Gd2BiO2(103)/Au(111) stack by r2SCAN+rVV10 => ideal work of separation (W_sep) 1.37 J m⁻², shortest film–substrate distance 2.60 Å, work function of the film minus that of the substrate -1.51 eV
Pt(100) on AgYTe2(001) by r2SCAN+rVV10 with HSE06 band edges (remark: this method failed a lab check: a barrier's change between two metals on one substrate) => ΦBn 0.543 eV, ΦBp 0.894 eV
NiRe/a-Al2O3 interface by r2SCAN with HSE06 band edges (remark: a learned potential made the glass; doubtful) => ΦBp 4.06 eV
SrCaSn(101) covered by BiNbO4(110) by r2SCAN+rVV10 with HSE06 band edges => valence band offset Ev(film) − Ev(substrate) -3.15 eV, conduction band offset Ec(film) − Ec(substrate) 0.369 eV
SrSi6N8(010)/InBO3(10-14) stack by r2SCAN+rVV10 => ideal work of separation (W_sep) 2.42 J m⁻², shortest film–substrate distance 1.72 Å, dipole potential step across the interface 0.104 eV
LaPd3(111) on SnS(100) by r2SCAN+rVV10 with HSE06 band edges (remark: this method failed a lab check: a barrier's change between two metals on one substrate) => ΦBn 0.527 eV, ΦBp 0.702 eV
Th3Ge2 [P4/mbm] by r2SCAN => volume 27 Å3/atom [lab value: volume = 26.51 Å³/atom (diffraction)]
Rh(001)/CeO2(110) interface by r2SCAN+rVV10 (remark: this method failed a lab check: a work of adhesion's change between two substrates) => separation work 2.01 J m⁻², adhesion energy Wad (capped at twice the metal's surface energy) 2.01 J m⁻², equilibrium contact angle 110 °
Cu(001)/Ta-ended ε-TaN-type TaN(0001) interface by r2SCAN+rVV10 => separation work 4.63 J m⁻², adhesion energy Wad (capped at twice the metal's surface energy) 4.04 J m⁻², equilibrium contact angle 0 °, equilibrium interfacial distance d0 1.99 Å
Nb3Te4(10-10)/SiO2(001) [P41212] stack by r2SCAN+rVV10 => shortest film–substrate distance 2.15 Å, dipole potential step across the interface -3.14 eV
Sn(100)/HoTe(100) stack by r2SCAN+rVV10 => ideal work of separation (W_sep) 1.47 J m⁻², shortest film–substrate distance 3.18 Å, work function of the film minus that of the substrate 0.694 eV
P6222 NbSi2(10-10) on I4/mmm Rb2CaH4(001) by r2SCAN+rVV10 => shortest film–substrate distance 1.97 Å, dipole potential step across the interface 2.16 eV
P-3m1 CaZn2P2(0001) on Fd-3m Ge(111) by r2SCAN+rVV10 with HSE06 band edges => valence band offset Ev(film) − Ev(substrate) -0.219 eV, conduction band offset Ec(film) − Ec(substrate) 0.607 eV
Cu(111)/KTbS2(10-14) stack, coincidence cell 3 by r2SCAN+rVV10 => shortest film–substrate distance 2.39 Å, dipole potential step across the interface 1.96 eV
cubic TiMnFe4 intermetallic [F-43m] by r2SCAN => maximum local magnetic moment 3.64 μ_B, magnetization 1.71 T, absolute value of the spin polarization at EF 69 %, E(lowest non-FM order) − E(FM) 137 meV per magnetic atom
RuAl(110) on Al2O3(11−20) (corundum structure) by r2SCAN+rVV10 (remark: this method failed a lab check: a work of adhesion's change between two substrates) => separation work 1.46 J m⁻², adhesion energy Wad (capped at twice the metal's surface energy) 1.46 J m⁻², equilibrium contact angle 117 °
a-Hf2Ta2O9–4H-SiC interface by dielectric-dependent PBE0 (remark: a learned potential made the glass) => calculated Eg of the dielectric 5.88 eV
NiGe–Cd2SeTe(110) interface by r2SCAN => interfacial energy 1.07 J m⁻²
Zr(10-11) on Ca3SiO(110) by r2SCAN+rVV10 with HSE06 band edges (remark: this method failed a lab check: a barrier's change between two metals on one substrate) => ΦBn 0.897 eV, ΦBp -0.344 eV
TiAlN2(001) [rock salt (100)]/InSe(0001) [P-6m2] stack by r2SCAN+rVV10 => shortest film–substrate distance 2.73 Å, dipole potential step across the interface -3.08 eV
Au(111)/YNbO4(010) stack by r2SCAN+rVV10 (remark: this method failed a lab check: work of separation) => ideal work of separation (W_sep) 0.518 J m⁻²
Ba2PbO4(001)/PbZrO3(001) stack by r2SCAN+rVV10 => ideal work of separation (W_sep) 2.60 J m⁻², shortest film–substrate distance 2.09 Å, dipole potential step across the interface -1.80 eV
LuTaO4(010)/Zn3Mo2O9(001) stack by r2SCAN+rVV10 => ideal work of separation (W_sep) 1.25 J m⁻², shortest film–substrate distance 2.19 Å, dipole potential step across the interface 0.572 eV
Ca3BiN(110)/SrF2(110) stack, coincidence cell 2 by r2SCAN+rVV10 => ideal work of separation (W_sep) 0.619 J m⁻², shortest film–substrate distance 2.27 Å, dipole potential step across the interface 0.809 eV